First-principles data

We ran PET-MAD-S 1.6 (machine-learned potential) on HfTa2NbC4 in Cm, #8 (-1.5% biaxial strain in the (001) plane) and found that its average volume per atom is 11.2 Å³ per atom.

When 1T-GeSe2 in P-3m1 (on the lattice of SnSe2) is calculated with LDA (remark: doubtful), the density of states within about 0.2 eV of the Fermi energy is 0.312 states/eV per atom.

We ran PBEsol on CdHgSSe in R3m and found that its average volume per atom is 26.8 Å³ per atom.

We ran PBE on ZrTiGe2 in R-3m, #166 (+0.8% uniaxial strain along [0001]) and found that its length of lattice vector a is 3.802 Å, its lattice parameter c is 18.25 Å, its crystallographic density Dx is 6.200 g/cm3, its mean NN distance is 2.642 Å, its shortest Ti–neighbor distance in the first coordination shell is 2.611 Å and its longest Ti–neighbour distance in the first coordination sphere is 2.611 Å.

When SnSi5Ge6 in C2, #5 is calculated with GFN1-xTB (tight binding), the average volume per atom is 23.7 Å³ per atom.

When fcc Cu is calculated with PBEsol (remark: doubtful), the shear modulus (VRH average) is 62.14 GPa, the Young's modulus (Voigt–Reuss–Hill average) is 166.8 GPa, the elastic constant C11 is 217.9 GPa, the elastic constant C12 is 154.6 GPa, the elastic constant C44 is 97.36 GPa and the Poisson's ratio (Voigt–Reuss–Hill average) is 0.342. As measured, it has a shear modulus of 45.5 GPa (polycrystal, 293 K), a Young's modulus of 129.8 GPa (298 K, OFHC grade), a C11 of 169 GPa (cubic, single crystal, 298 K, adiabatic), a C12 of 121 GPa (single crystal, 300 K), a C44 of 75.39 GPa (single crystal, 300 K) and a Poisson's ratio of 0.33 (fcc, polycrystal).

We ran PBEsol+D3 on a two-dimensional structure of BiCl3 and found that its ionization potential (IP) is 7.62 eV.

When a two-dimensional structure of WSe2 is calculated with CHGNet 0.3.0 (machine-learned potential), the minimum optical phonon frequency ω_min at the Γ point (imaginary modes negative) is 137.4 1/cm.

We ran PBE on TaNbO4 in P2_1/c, #14 (-3% uniaxial strain along [100]) and found that its calculated energy gap is 0.00 eV.

We ran rVV10 on Zn2SSe in P-4m2, #115 (+2.25% biaxial strain in the (001) plane, other dimensions held) and found that its E_strained − E_unstrained is 8.914 meV/atom and its mean in-plane stress (negative in compression) is 2.801 GPa.

We ran SCAN on Ba2Ru2N3F3 in Fmm2, #42 and found that its calculated energy gap is 0.00 eV.

We ran PBEsol on MnFe2Ni3 in Pmmm, #47 and found that its average volume per atom is 10.8 Å³ per atom.